Task: estimate the PBE+SOC result for ZnTe in P63mc.
Answer: computed smallest direct gap 0.776 eV
When ZnTe (F-43m) is measured, the band gap is 2.39 eV (2 K).

Q: What does HSE06@PBE give for Sn2ZnHgO6 in No. 146 (-1.2% (0001) biaxial strain)?
A: The computed smallest direct gap is 2.135 eV.

Task: estimate the r2SCAN meta-GGA result for cuprite-structure silver(I) oxide.
Answer: computed smallest direct gap 0.239 eV
When Ag2O (Pn-3m) is measured, the band gap is 1.35 eV (approximate).

Q: What does r2SCAN meta-GGA give for orthorhombic cesium lead tribromide (+2% uniaxial strain parallel to [100])?
A: The computed smallest direct gap is 3.415 eV.

Task: estimate the HSE06+D3(BJ) result for chalcostibite-type copper antimony diselenide (-3% biaxial strain parallel to (010), zero out-of-plane strain).
Answer: computed smallest direct gap 1.358 eV

Q: What does HSE06@PBE give for GeSi5C6 in No. 156 (at 6 GPa)?
A: The computed smallest direct gap is 4.168 eV.

Task: estimate the DFT (PBE) result for PZT 50/50 in No. 87 (-1.2% (001) biaxial strain).
Answer: computed smallest direct gap 2.163 eV

Task: estimate the HSE06 hybrid DFT result for an atomically thin sheet of InSbSe3 (in the BiSbSe3 lattice).
Answer: computed smallest direct gap 1.638 eV

Q: What does HSE06@PBE give for CsBiF4 in R-3m (+2.25% shear strain between [0001] and [1-100])?
A: The computed smallest direct gap is 6.058 eV.

Q: What does HSE06@PBE give for lithium nitrate in No. 167?
A: The computed smallest direct gap is 5.587 eV.

Task: estimate the HSE06 hybrid DFT result for In5Cl9 in R-3c.
Answer: computed smallest direct gap 3.640 eV

Q: What does DFT (PBEsol) give for Ti3GeO8 in No. 65?
A: The computed smallest direct gap is 1.496 eV.

Q: What does DFT (PBE) give for In2YN3 in No. 164?
A: The computed smallest direct gap is 0.794 eV.

Q: What does HSE06@PBE give for Pb2OFCl in No. 67?
A: The computed smallest direct gap is 3.715 eV.

Q: What does vdW-DF-cx give for TiGeO4 in No. 65?
A: The computed smallest direct gap is 1.102 eV.

Task: estimate the HSE06@PBE result for Sn3Mg2O8 in No. 12.
Answer: computed smallest direct gap 4.218 eV